| crystal | symmetry | system | measured | functional | result |
|---|---|---|---|---|---|
| tungsten diselenide | Pa-3 | at p = 8 GPa | WSe2 (P63/mmc) at ambient pressure: volume 20.26 Å³/atom (diffraction) | rev-vdW-DF2 | cell volume per atom 18.9 Å³/atom |
| NbWMo | P3m1 | at 16 GPa | - | r2SCAN meta-GGA | cell volume per atom 15.5 Å³/atom |
| Pb7S2Se2Te3 | R-3m | - | - | DFT (PBEsol) | cell volume per atom 29.6 Å³/atom |
| C8H8Br4 | P21/c | under biaxial strain of +2.25% in the (001) plane, other dimensions fixed | - | HSE06+D3 | calculated VBM–CBM gap 4.59 eV |
| Sc3Zr3MnSb2 | P-62m | - | - | r2SCAN meta-GGA | density of electronic states g(E) within roughly 0.2 eV on either side of the Fermi level 0.864 states/eV per atom; DOS spin polarization near EF 31.31 %; max. atomic spin moment ms 2.300 Bohr magnetons |
| Ru8Cu | I4/mmm | - | - | MS-B86bl | density of electronic states g(E) within roughly 0.2 eV on either side of the Fermi level 0.882 states/eV per atom |
| TiVO4 | Pmc21 | biaxially strained by +1.5% in the (001) plane | - | SevenNet-0 (machine-learned potential) | strain-induced change in total energy 2.663 meV/atom; mean in-plane stress (negative in compression) 1.726 GPa |
| Cu3NiSe2S2 | Cmm2 | - | - | HSE06 hybrid DFT | density of electronic states g(E) within roughly 0.2 eV on either side of the Fermi level 0.237 states/eV per atom |
| C4H9NO4Se | Pc | at p = 4 GPa | - | r2SCAN+D3(BJ) | cell volume per atom 8.3 Å³/atom |
| antifluorite magnesium germanide | - | +2% axial strain along [001] at fixed cross-section | unstrained Mg2Ge (Fm-3m): smallest direct gap 1.64 eV | HSE06 hybrid DFT | calculated minimum direct band gap 1.607 eV; median of the optical transition energies 3.365 eV; strain-induced change in total energy 3.102 meV/atom; tension-positive uniaxial stress 2.329 GPa |
| LiNbO3-type magnesium titanate | - | - | MgTiO3 (R-3): volume 10.25 Å³/atom (diffraction) | r2SCAN+rVV10 | cell volume per atom 10.1 Å³/atom |
| KTiTe2 | R3m | - | - | PET-OMat-S (machine-learned potential) | cell volume per atom 30.5 Å³/atom |